S4TaW, ultrathin sheet, -3% biaxial strain in its plane by DFT (PBE) => density of states within about 0.2 eV of the Fermi level 0.491 states/eV per atom, energy relative to the unstrained cell 31.15 meV/atom, mean in-plane stress, positive in tension -5.416 N/m
Al2Ti (Fm-3m) by DFT (PBEsol) => density of states within about 0.2 eV of the Fermi level 0.639 states/eV per atom, mean Fermi velocity 4.124 10⁵ m/s, shear modulus (Hill average) 8.71 GPa, Young's modulus (Hill average) 25.17 GPa, elastic constant C11 87.99 GPa, elastic constant C12 68.98 GPa
AsB2N (P3m1) by LAK => density of states within about 0.2 eV of the Fermi level 0.012 states/eV per atom
NaCl-type BiHo, +3% shear strain between [110] and [001] by DFT (PBE) => density of states within about 0.2 eV of the Fermi level 8.905 states/eV per atom, mean Fermi velocity 0.338 10⁵ m/s, spin polarisation near the Fermi level -96.08 %, largest spin moment on one atom 3.629 μB [experimental value: unstrained BiHo (tetragonally distorted rock-salt, antiferromagnetic, Fm-3m): ordered moment = 10.3 μB (single crystal, for Ho, single-crystal neutron diffraction refinement)]
R8 Ge (R-3) by DFT (PBEsol) => density of states within about 0.2 eV of the Fermi level 0.148 states/eV per atom
RuCoNi (P3m1), +1% biaxial strain in the (0001) plane by DFT (PBE) => density of states within about 0.2 eV of the Fermi level 1.434 states/eV per atom, mean Fermi velocity 2.968 10⁵ m/s, spin polarisation near the Fermi level -19.08 %, largest spin moment on one atom 1.393 μB
AsGe2N4Tl (I-4) by vdW-DF2 => density of states within about 0.2 eV of the Fermi level 0.692 states/eV per atom
CoCuIn (P3m1), -0.5% biaxial strain in the (0001) plane by DFT-LDA => density of states within about 0.2 eV of the Fermi level 0.727 states/eV per atom, energy relative to the unstrained cell 0.794 meV/atom, mean in-plane stress, positive in tension -1.731 GPa
CaMnPb2 (I-4m2), +1% biaxial strain in the (001) plane by DFT (PBE) => density of states within about 0.2 eV of the Fermi level 0.748 states/eV per atom, largest spin moment on one atom 3.715 μB, energy relative to the unstrained cell 1.070 meV/atom, mean in-plane stress, positive in tension 0.564 GPa
BiFeO3 (R3c), -0.5% biaxial strain in the (0001) plane by DFT (PBEsol) (remark: not the ground state) => density of states within about 0.2 eV of the Fermi level 0.583 states/eV per atom, spin polarisation near the Fermi level -64.14 %, largest spin moment on one atom 2.565 μB, energy relative to the unstrained cell 0.463 meV/atom, mean in-plane stress, positive in tension -1.348 GPa [experimental value: unstrained BiFeO3 (rhombohedrally distorted perovskite, R3c): ordered moment = 4.11 μB (single crystal, for Fe)]
Ti5Te4 (I4/m), at 2 GPa by DFT (PBE) => density of states within about 0.2 eV of the Fermi level 0.744 states/eV per atom
CCdO (I212121), +3% biaxial strain in the (001) plane, other dimensions held by DFT (PBEsol) => density of states within about 0.2 eV of the Fermi level 0.074 states/eV per atom, energy relative to the unstrained cell 4.272 meV/atom, mean in-plane stress, positive in tension 1.506 GPa
CSiW2 (P-6m2) by DFT (PBEsol) => density of states within about 0.2 eV of the Fermi level 0.324 states/eV per atom, mean Fermi velocity 4.887 10⁵ m/s, shear modulus (Hill average) 178.2 GPa, Young's modulus (Hill average) 446.4 GPa, elastic constant C11 463.2 GPa, elastic constant C12 189.3 GPa
In2TeS (R-3m), at 1 GPa by DFT (PBEsol) => density of states within about 0.2 eV of the Fermi level 0.458 states/eV per atom, mean Fermi velocity 7.712 10⁵ m/s
Sr2AlBiO6 (P4/mmm) by r2SCAN meta-GGA (remark: doubtful) => density of states within about 0.2 eV of the Fermi level 0.049 states/eV per atom
antiperovskite Sc3InN (Pm-3m), -0.5% biaxial strain in the (001) plane by MS2 => density of states within about 0.2 eV of the Fermi level 0.487 states/eV per atom